DFT results

Formula & Space group & Functional & Result & observed \\
\hline
Y3Sc3OsTe2 & #189 & r2SCAN meta-GGA & V/N 25 Å3/atom & - \\
kesterite Cu2CdGeS4 & - & r2SCAN meta-GGA & ΔHf -0.5 eV/atom & - \\
Fe3Si & #194 & r2SCAN meta-GGA & D_calc 7.09 g cm⁻³; cohesive energy per atom 4.82 eV/atom; DOS at EF 0.56 per eV per atom & Fe3Si (D0_3, Fm-3m): density 7.25 g/cm³ (from lattice parameters) \\
Rb2PtP2 & #63 & r2SCAN meta-GGA & ΔHf -0.7 eV/atom & - \\
MgTiIr2 & #225 & r2SCAN meta-GGA & calculated smallest valence-to-conduction band separation at the same k-point 0.18 eV & - \\
L12 Pt3Ge & #221 & r2SCAN meta-GGA & ΔHf -0.2 eV/atom & - \\
Nb4C2PF2 & #160 & r2SCAN+rVV10 & V/N 13 Å3/atom & - \\
(NO)(ClF2) & #11 & HSE06+D3 & V/N 16 Å3/atom & - \\
ZrZnGa2 & #123 & r2SCAN meta-GGA & r2SCAN electron-phonon resistivity at room temperature in the lowest-resistivity direction 7.26 μΩ·cm; resistivity ratio of the least conductive to the most conductive direction at the r2SCAN level 1.1; r2SCAN electron-phonon resistivity at 77 K in the Ziman approximation 1.12 μΩ·cm; temperature coefficient of resistivity (TCR) due to electron-phonon scattering at room temperature, calculated with r2SCAN 0.365 % per K; Drude relaxation time at room temperature (r2SCAN) 17.3 fs; ħω_p (r²SCAN) 6.06 eV & - \\
Pb3Bi2Se6 & #166 & r2SCAN+rVV10 & V/N 29 Å3/atom & - \\
TiS2 & #164 & r2SCAN meta-GGA & V/N 40 Å3/atom & TiS2 (C2/m): volume 39.12 Å³/atom (diffraction) \\
NiF4 & #109 & r2SCAN+U & elastic shear modulus 29 GPa; modulus of elasticity in tension 74 GPa & - \\